At the DFT-LDA level, Cl5 Li2 Lu1 (space group I4/m, no. 87) (under uniaxial strain of -2.25% in the [110] direction, other dimensions fixed) (remark: doubtful) shows a me* of 1.02 mₑ.

At the MACE-MPA-0 (machine-learned potential) level, Ga3P2As (space group I-4m2) shows a V/N of 22 Å^3/atom.

At the r2SCAN+rVV10 level, Al3 As2 Sb1 (space group P3m1, no. 156) shows a me* of 0.33 mₑ.

When unstrained Si3N4 (P31c) is measured, the optical gap is 5.6 eV (powder, diffuse reflectance edge). According to GFN1-xTB (tight binding), α-trisilicon tetranitride (+2.4% biaxial strain in (11-20), no Poisson relaxation) has a computed min. direct gap of 5.018 eV.

At the DFT (PBE) level, AlNbO4 (space group P-4m2) (remark: doubtful: the cell is unstable against strain in DFT) shows an elastic stiffness coefficient c11 of 356.4 GPa, an elastic stiffness coefficient c12 of 254.2 GPa, an elastic stiffness coefficient c13 of 63.18 GPa, an elastic stiffness coefficient c33 of 247.1 GPa and an elastic stiffness coefficient c44 of -415.6 GPa.

At the r2SCAN meta-GGA level, C3 Nb1 Ta2 (space group P-3m1, no. 164) shows an elastic stiffness coefficient c33 of 580.5 GPa, an elastic stiffness coefficient c44 of 257.2 GPa, a ν (Hill average) of 0.221, a polycrystalline longitudinal sound velocity of 7.196 km s⁻¹, a transverse elastic wave velocity in the polycrystal of 4.308 km s⁻¹ and an elastic Debye temperature θD of 635.1 K.

At the DFT (PBEsol) level, Ni1 Sn2 Zn1 (space group P-3m1, no. 164) (-3% biaxial strain in (0001), no Poisson relaxation) shows a density of states at the Fermi energy of 0.355 states/eV per atom, an average band velocity magnitude at EF of 9.395 10⁵ m/s and an avg. in-plane stress (+ = tension) of -7.525 GPa.

At the MACE-MPA-0 (machine-learned potential) level, Au1 Cu1 La2 Se4 (space group Pma2, no. 28) (-3.6% biaxial strain in (001), no Poisson relaxation) shows an energy relative to the unstrained structure of 23.30 meV atom⁻¹ and an avg. in-plane stress (+ = tension) of -4.467 GPa.

At the DFT (PBE) level, ordered Sn0.25Si0.75 (space group C2, no. 5) (cell parameters taken from GeSi3) shows a mean nearest-neighbor separation of 2.381 Å and a mean bond length between the Sn site and its 4 nearest neighbours of 2.624 Å.

According to MACE-MPA-0 (machine-learned potential), Co1 Ge3 Pd2 Ti3 (space group Amm2, no. 38) (+1% [100] uniaxial strain) has an energy relative to the unstrained structure of 0.527 meV atom⁻¹ and a uniaxial tensile stress (negative in compression) of 1.147 GPa.

According to DFT (PBE), SnGe3Si (space group R3m) has a ΔEf of 0.1 eV atom⁻¹.

In experiments on Sn (body-centred tetragonal, I41/amd), the density is 7.28 g/cm³. According to DFT (PBEsol), Sn (space group P43212) has a volumetric mass density of 6.672 g/cm³, a mean nearest-neighbor separation of 2.860 Å, a cell parameter a of 6.739 Å, a unit cell dimension c of 7.806 Å and a shortest Sn nearest-neighbor distance of 2.860 Å.